Formula  Symmetry  Case  measured  Theory  Remark  Result
BaGa2O4  P-31m  -  -  r2SCANh  -  net moment 0.0 μB/atom
AlNbZrHf  No. 38  (001) face  -  r²SCAN  -  surface energy 2.0 J/m2
Pt2Si  P63/mmc  -  Pt2Si (I4/mmm): volume = 15.49 Å³/atom (diffraction)  r²SCAN  -  volume 15 Å³/atom
Sb12SiO20  No. 82  -  -  HSE06  -  net moment 0.0 μB/atom
In4Al2S9  P63cm  -  -  r2SCAN+rVV10  -  bulk modulus 57 GPa
Ti4BeZn3Cs8O16  No. 5  -  -  r²SCAN  -  electronic permittivity by r2SCAN 3.41
ZnMgSrSb2  No. 156  (01-11) face  -  r²SCAN  -  surface energy 0.4 J/m2
Mo7WHf8Li16O48  No. 1  -  -  r2SCAN+U  -  density 5.81 g/cm³; energy above competing phases 43 meV/atom
WRb2O2F4  No. 8  temperature: 300  -  r²SCAN  -  lattice thermal conductivity in its best direction at 300 K by the Boltzmann equation in r2SCAN 0.74 W/(m K); mean lattice thermal conductivity with one isotope of each element at 300 K by the Boltzmann equation in r2SCAN 0.70 W/(m K); share of the heat-carrying phonons' scattering that is by four-phonon collisions at 300 K by the Boltzmann equation in r2SCAN 27.0 %; free path beyond which half of the heat is carried at 300 K by the Boltzmann equation in r2SCAN 5.2 nm; lattice thermal conductivity along a at 300 K by the Boltzmann equation in r2SCAN 0.72 W/(m K); lattice thermal conductivity along b at 300 K by the Boltzmann equation in r2SCAN 0.74 W/(m K)
Al3GaAs4  No. 186  -  Ga0.25Al0.75As (alloy, F-43m): smallest direct gap = 2.42 eV (300 K, Schottky barrier photoresponse)  HSE06  -  theoretical least direct gap 1.88 eV
Mo7NbAsSe  No. 99  (001) face  -  r2SCAN+D4  -  surface energy 0.3 J/m2
TaCoSi  F-43m  temperature: 600, bands: hse06, carriers: holes, doping: 19  -  r2SCAN's bands fitted to HSE06's (with spin-orbit coupling)  -  band gap of the bands used, in HSE06 with spin-orbit coupling 1.67 eV
Ba2MgNbO6  Fm-3m  -  -  r²SCAN  -  energy of formation -2.9 eV/atom
Ni3ZnO4  No. 221  temperature: 300, grain: 20  -  Boltzmann equation in r2SCAN+U  without scattering by spins  mean lattice thermal conductivity at 300 K by the Boltzmann equation in r2SCAN+U 28.42 W/(m K); lattice thermal conductivity in its worst direction at 300 K by the Boltzmann equation in r2SCAN+U 28.42 W/(m K); ratio of the best direction's lattice thermal conductivity to the worst's at 300 K by the Boltzmann equation in r2SCAN+U 1.00; mean lattice thermal conductivity in r2SCAN+U at 300 K in grains of 20 nm 6.8 W/(m K)
Os3Ru5Mg8B32  No. 25  -  -  r2SCAN+rVV10  -  energy of formation -0.2 eV/atom
tetragonal scheelite BiVO4  I41/a  temperature: 900, bands: hse06, carriers: electrons, doping: 19  -  strained cells' levels (r2SCAN, without spin-orbit coupling)  -  electrons' deformation potential 0.9 eV
Ge3P5  No. 12  -  -  HSE06  -  theoretical least direct gap 1.24 eV; density 2.89 g/cm³
GaMgLi2  No. 216  pH: 7  -  a Pourbaix diagram (r2SCAN, with tabulated energies of ions and oxides)  -  driving force to decompose in water at pH 7 and 1.23 V 4.82 eV per atom; share of its atoms other than O and H that dissolve or leave as gas at pH 7 and 1.23 V 75 %; volume of the solids with oxygen that it turns into at pH 7 and 1.23 V, over its own 0.4
Fe2AgKO4  No. 164  temperature: 300  -  Boltzmann equation in PET-OMat, on a structure that the potential relaxed and DFT didn't  -  share of the lattice thermal conductivity that is tunnelling between modes at 300 K by the Boltzmann equation in a learned potential 3.23 %; share of the heat-carrying phonons' scattering that is by four-phonon collisions at 300 K by the Boltzmann equation in a learned potential 6.3 %; free path beyond which half of the heat is carried at 300 K by the Boltzmann equation in a learned potential 27.3 nm; lattice thermal conductivity along a at 300 K by the Boltzmann equation in a learned potential 11.30 W/(m K); lattice thermal conductivity along b at 300 K by the Boltzmann equation in a learned potential 11.30 W/(m K); lattice thermal conductivity along c at 300 K by the Boltzmann equation in a learned potential 5.65 W/(m K)
Mg2Ni9Ge7  P-3m1  -  -  GGA-PBEsol  -  net moment 0.0 μB/atom
Zr2SiS2  P4/nmm  -  -  r²SCAN  -  density 5.11 g/cm³; energy above competing phases 59 meV/atom; cohesive energy 5.89 eV/atom; states at Fermi level 0.45 per eV per atom
Sc2CF  No. 123  -  -  r²SCAN  -  energy of formation -1.7 eV/atom
AlIrOsSi3  No. 41  (011) face  -  r²SCAN  may be polar  surface energy 1.7 J/m2
BiMgLi2  No. 225  -  -  r2SCAN+rVV10, from the Fermi surface  -  mean plasma frequency 6.02 eV
TiCu3NaSe4  No. 215  -  -  HSE06  -  volume 23 Å³/atom
ThSr2Si2O8  No. 166  -  -  r2SCAN+rVV10  without LO-TO splitting  top optical phonon 994 cm-1
Ti4La4BaO15  No. 147  -  Ti4La4BaO15 (phase not stated): static permittivity = 45 (at microwave frequency)  r²SCAN  -  static permittivity 67
Nb2MgCu4Te8  No. 21  temperature: 300  -  r²SCAN  -  lattice thermal conductivity along c at 300 K by the Boltzmann equation in r2SCAN 3.99 W/(m K)
ScSiS  P3m1  -  -  GGA-PBEsol  -  net moment 0.0 μB/atom
TaZrB4  No. 71  -  -  the Boltzmann equation for a metal (r2SCAN, scaled by Ziman's formula, with PBEsol's spin-orbit correction)  -  phonon-limited resistivity at 77 K by Ziman's formula in r2SCAN, with any correction for spin-orbit coupling 0.72 μΩ cm
Bi13O20  No. 195  -  -  r²SCAN  -  energy of formation -1.2 eV/atom
HfTa3C4  P-3m1  -  -  r²SCAN  -  volume 11 Å³/atom